Computed values

r2SCANh predicts that pyrochlore lanthanum zirconate has a lattice constant a of 10.796 Å. Experiment gives it a = 10.808 Å (diffraction).
r2SCAN+D4 predicts that CdI2-type magnesium iodide has a volume of 34.9 Å³ per atom. In experiments on it, the volume is 34.18 Å³/atom (150 K, diffraction).
r2SCAN+D3 gives beta-iron selenide (space group P4/nmm) a spin moment of Fe of 3.05 μB.
GGA-PBEsol gives spinel zinc cobaltite a highest phonon at Γ with LO-TO splitting of 698 cm⁻¹.
r²SCAN predicts that MnB4 (manganese tetraboride) (space group P2_1/c) has a bulk modulus of 278 GPa. Experiment gives it a bulk modulus of 254 GPa (monoclinic, Peierls-distorted, synchrotron powder X-ray diffraction in diamond anvil cell).
RPBE gives rock salt samarium monosulfide (space group Fm-3m) (4f electrons in the valence) a longitudinal speed of sound of 4.04 km/s, a transverse speed of sound of 2.49 km/s and a Debye temperature of 274 K. When it is measured, the longitudinal speed of sound is 4171 m/s (NaCl type, polycrystal), the transverse speed of sound is 2533 m/s (NaCl type, polycrystal) and the Debye temperature is 269 K (NaCl type, calorimetric).
revTPSS gives hexagonal close-packed technetium a bulk modulus of 327 GPa. Measurements on it find a bulk modulus of 281 GPa.
GGA-PBE gives BaSn2S5 (space group Pccn) a volume of 26.7 Å³ per atom. Experimentally, BaSn2S5 (Pccn) has a volume of 25.21 Å³/atom (293 K, diffraction).